Computed values

According to r2SCAN meta-GGA, AgCuO$_{2}$ (#166) has a B$_{0}$ of 151 GPa. As measured, AgCuO2 (C2/m) has a bulk modulus of 118.2 GPa (high-pressure X-ray powder diffraction to 36 GPa).
According to r2SCAN meta-GGA, tetragonal Ti-Pd-Zn-Ga compound Ti4PdZnGa10(221) (P4/mmm) has an adsorption energy of intact H$_{2}$ (r²SCAN) of -0.44 eV.
According to r2SCAN meta-GGA, the (102) face of Al$_{2}$V$_{3}$O$_{8}$ (#96) has a surface energy of 1.36 J m-2.
According to r²SCAN+rVV10, ordered SnTe$_{0.25}$S$_{0.75}$ (#6) has a total magnetic moment per atom of 0.00 Bohr magnetons per atom.